Calculated properties

orthorhombic zinc silicon nitride, -3% strain along the [001] axis, no transverse cell relaxation | PBEsol | mean NN distance: 1.803 Å | minimum distance from Zn to its nearest neighbors: 1.998 Å | longest center-to-vertex distance in the Zn coordination polyhedron: 2.023 Å
3R-MoS2 (R3m), +2% uniaxial strain along [0001], other dimensions held | GFN1-xTB (tight binding) (remark: doubtful: it relaxed to a cell whose proportions differ from the given one's by over 8%) | strain-induced change in total energy: 1.468 meV/atom | longitudinal stress in uniaxial tension (+) or compression (−): 1.235 GPa
cubic tungsten(VI) sulfide (WS$_{3}$) (Pm$\bar{3}$m) | revPBE | total density of states (TDOS) at E$_{F}$: 0.630 states/eV per atom
beta-trisilicon tetranitride, at a pressure of 8 GPa | HSE06@PBE | calculated E$_{g}$: 5.89 eV [experiment: Si3N4 (amorphous) at ambient pressure: band gap 5.0 eV (stoichiometric)]
Al4AsSb3 (Amm2) | PET-MAD-S 1.6 (machine-learned potential) | compression modulus: 54 GPa
CuInO2 (P3m1), -0.75% biaxial strain in the (0001) plane | MACE-MPA-0 (machine-learned potential) | volume per atom: 14.4 A^3/atom [experiment: unstrained CuInO2 (R-3m): volume 13.60 Å³/atom (diffraction)]
orthorhombic Co$_{2}$PtPd$_{3}$Ni$_{6}$ intermetallic (Pmm2) | AM05 | average DOS within approximately ±0.4 eV of the Fermi level: 1.463 states/eV per atom | spin polarization near E$_{F}$: -66.61 % | largest atomic spin magnetic moment: 1.939 Bohr magnetons
indium gallium telluride (In$_{3}$GaTe$_{4}$), sheet, -3% in-plane biaxial strain | PBE | average in-plane stress (tensile positive): -1.926 N/m
rutile (titanium(IV) oxide) | TPSS | volume per atom: 10.6 A^3/atom [experiment: volume 10.39 Å³/atom (diffraction)]
trigonal tin germanide (SnGe$_{7}$) (P3m1) | SCAN | volume per atom: 24.4 A^3/atom
cubic silicon(IV) oxide (SiO$_{2}$) (Fd$\bar{3}$m), -2% equibiaxial strain in (110) | PW91 | strain-induced change in total energy: 10.40 meV/atom | average in-plane normal stress (+ tensile, − compressive): -4.750 GPa
tetragonal lanthanum silver indium antimonide (La$_{2}$AgInSb$_{4}$) (P$\bar{4}$m2) | LAK | average DOS within approximately ±0.2 eV of the Fermi level: 0.321 states/eV per atom
tetragonal tin silicide (SnSi$_{9}$) (I$\bar{4}$m2), +1% strain along the [001] axis, no transverse cell relaxation | GFN1-xTB (tight binding) (remark: without LO-TO splitting) | highest-frequency Γ mode without LO–TO splitting: 448 cm^-1
hexagonal ErGa$_{2}$ intermetallic (P6/mmm) | r²SCAN (remark: doubtful: it relaxed to a cell whose proportions differ from the given one's by over 8%) | calculated E$_{g}$: 0.00 eV
Co4Al3Si (R3) | LDA | average DOS within approximately ±0.2 eV of the Fermi level: 0.869 states/eV per atom | spin polarization near E$_{F}$: -7.97 % | largest atomic spin magnetic moment: 0.396 Bohr magnetons
orthorhombic Ni$_{2}$PdIn$_{3}$ intermetallic (Cmmm), +2% equibiaxial strain in (001) | LDA (VWN) | average DOS within approximately ±0.2 eV of the Fermi level: 0.539 states/eV per atom